DFT results

We ran HSE06 on SrAg2SiS4 in I222 and found that its calculated smallest direct gap is 2.14 eV.

When orthorhombic BiInS2 in Pmc21 is calculated with HSE06, the calculated smallest direct gap is 0.82 eV.

When rhombohedral CaAl2Se2S2 in R-3m is calculated with HSE06, the calculated smallest direct gap is 2.80 eV.

We ran HSE06 on tetragonal Cu2AlBS4 in I-4 and found that its calculated smallest direct gap is 3.00 eV.

We ran HSE06 on SrFeSbO5 in Pbam and found that its calculated smallest direct gap is 3.15 eV and its calculated band gap including spin-orbit coupling is 3.02 eV.

When La2Sn2O7 in Fd-3m is calculated with HSE06, the calculated smallest direct gap is 4.39 eV. As measured, it has a band gap of 4.3 eV (pyrochlore).

We ran HSE06 on enargite-type Cu3PSe4 and found that its calculated smallest direct gap is 1.09 eV. In experiments on it, the band gap is 1.35 eV (optical band gap).

When orthorhombic Ca3GaAs3 in Pnma is calculated with HSE06, the calculated smallest direct gap is 1.02 eV.

We ran r²SCAN on trigonal CaBeO2 in P3121 and found that its calculated smallest direct gap is 6.05 eV.

We ran HSE06 on α-BaZn2As2 in Pnma and found that its calculated smallest direct gap is 0.73 eV and its calculated band gap including spin-orbit coupling is 0.66 eV. Measurements on BaZn2As2 (tetragonal ThCr2Si2-type (beta), I4/mmm) find a band gap of 0.23 eV (ceramic, four-probe dc conductivity).

We ran HSE06 on MnSc4S7 in Cm and found that its calculated smallest direct gap is 1.65 eV.

When Ca3In2Si3O12 in Ia-3d is calculated with r2SCANh, the calculated smallest direct gap is 5.52 eV, the ρ_calc is 4.47 g/cm3 and the ΔE vs. competing phases is -22 meV per atom.

When orthorhombic BaO3 in Aea2 is calculated with HSE06, the calculated smallest direct gap is 4.49 eV.

We ran HSE06 on trigonal MgCdSeS in P3m1 and found that its calculated smallest direct gap is 2.42 eV.

We ran HSE06 on high-temperature cubic KClO4 and found that its calculated smallest direct gap is 7.14 eV. As measured, KClO4 (Pnma) has a band gap of 6.0 eV (approximate value).

We ran HSE06 on orthorhombic AgMgGaTe3 in C2221 and found that its calculated smallest direct gap is 1.72 eV, its ρ_calc is 5.09 g/cm3 and its ΔE vs. competing phases is 11 meV per atom.